Calculated properties

We ran LDA on C<sub>6</sub>H<sub>4</sub>ClNO in P2<sub>1</sub> and found that its calculated E<sub>g</sub> (direct) is 0.451 eV.

When As<sub>2</sub>S<sub>2</sub>Se in R-3m (using the Sc<sub>2</sub>S<sub>2</sub>Se cell parameters) is calculated with HSE06+D3(BJ), the calculated E<sub>g</sub> (direct) is 1.209 eV and the harmonic mean of the directional hole effective masses is 0.493 m0.

We ran B3PW91 on Lu<sub>5</sub>CuSe<sub>6</sub>S<sub>2</sub> in R3m and found that its calculated E<sub>g</sub> (direct) is 2.557 eV.

We ran HSE06 on ilmenite-type ZnSnO<sub>3</sub> (uniaxially strained by -3% along [0001]) and found that its calculated E<sub>g</sub> (direct) is 3.488 eV, its harmonic mean of the directional hole effective masses is 2.950 m0, its energy relative to the unstrained structure is 6.396 meV/atom and its uniaxial tensile stress (negative in compression) is -5.654 GPa. When unstrained ZnSnO3 (R-3) is measured, the optical gap is 3.7 eV (at an unstated temperature, by optical absorption).

We ran HSE06 on Tl<sub>2</sub>Cu<sub>2</sub>ZrSe<sub>4</sub> in C2/m (ε<sub>biax</sub> = +0.5% in the (001) plane) and found that its calculated E<sub>g</sub> (direct) is 0.974 eV.

We ran GW (G₀W₀@HSE06) on Ag<sub>2</sub>O<sub>3</sub> in Fdd2 (ε<sub>biax</sub> = -1% in the (100) plane) and found that its calculated E<sub>g</sub> (direct) is 2.033 eV.

We ran r²SCAN0 on C<sub>14</sub>H<sub>18</sub>Br<sub>2</sub>At<sub>2</sub>N<sub>2</sub> in P-1 (under 4.5 GPa pressure) and found that its calculated E<sub>g</sub> (direct) is 3.884 eV.

When AsS<sub>2</sub> in C2/m is calculated with r²SCAN+rVV10, the calculated E<sub>g</sub> (direct) is 1.342 eV.